DFT results

[r2SCAN] beta-MoB (Cmcm, No. 63), +3.6% biaxial strain in the (100) plane, other dimensions held (remark: without LO-TO splitting): highest-frequency Γ mode without LO–TO splitting = 597 cm-1
[PBEsol] IrWO5 (I4mm, No. 107) (remark: without LO-TO splitting): highest-frequency Γ mode without LO–TO splitting = 988 cm-1
[rVV10] LuInSe2 (R3m) (remark: without LO-TO splitting): highest-frequency Γ mode without LO–TO splitting = 161 cm-1
[PBEsol] Ti4NiAu (P4/mmm, No. 123) (remark: without LO-TO splitting): highest-frequency Γ mode without LO–TO splitting = 318 cm-1
[r2SCAN] AgAuIn2 (P4/mmm), at 10 GPa (remark: without LO-TO splitting): highest-frequency Γ mode without LO–TO splitting = 210 cm-1
[r2SCAN] ordered ZnS0.2Te0.8 (R3m, No. 160) (remark: without LO-TO splitting): highest-frequency Γ mode without LO–TO splitting = 306 cm-1
[r2SCAN+D3(BJ)] ZrS2 (R-3m, No. 166) (remark: without LO-TO splitting): highest-frequency Γ mode without LO–TO splitting = 327 cm-1 [experiment: ZrS2 (P-3m1): highest zone-centre phonon 335 cm⁻¹ (Raman at room temperature)]
[r2SCAN] NiAl3 (C2/m, No. 12), +2% uniaxial strain along [100], other dimensions held (remark: without LO-TO splitting): highest-frequency Γ mode without LO–TO splitting = 401 cm-1
[rVV10] TaPtS3Se (P3m1, No. 156) (remark: without LO-TO splitting): highest-frequency Γ mode without LO–TO splitting = 332 cm-1
[r2SCAN] InSnSb (P6_3mc, No. 186), -1.2% uniaxial strain along [0001] (remark: without LO-TO splitting): highest-frequency Γ mode without LO–TO splitting = 134 cm-1
[PET-OMat-S (machine-learned potential)] CoNi5 (Cmmm, No. 65) (remark: without LO-TO splitting): highest-frequency Γ mode without LO–TO splitting = 283 cm-1
[PBEsol] HgZn2SeTe2 (Imm2, No. 44), +1% uniaxial strain along [010] (remark: without LO-TO splitting): highest-frequency Γ mode without LO–TO splitting = 192 cm-1
[PET-OMat-S (machine-learned potential)] Cd4SnTe5 (I4/mmm, No. 139) (remark: without LO-TO splitting): highest-frequency Γ mode without LO–TO splitting = 110 cm-1
[PET-OMat-S (machine-learned potential)] Al5N2P2Sb (R3m), +2.25% uniaxial strain along [11-20], other dimensions held (remark: without LO-TO splitting): highest-frequency Γ mode without LO–TO splitting = 688 cm-1
[r2SCAN] AlGa3GeO8 (Cm) (remark: without LO-TO splitting): highest-frequency Γ mode without LO–TO splitting = 832 cm-1
[rVV10] GeVTe3 (R-3, No. 148) (remark: without LO-TO splitting): highest-frequency Γ mode without LO–TO splitting = 264 cm-1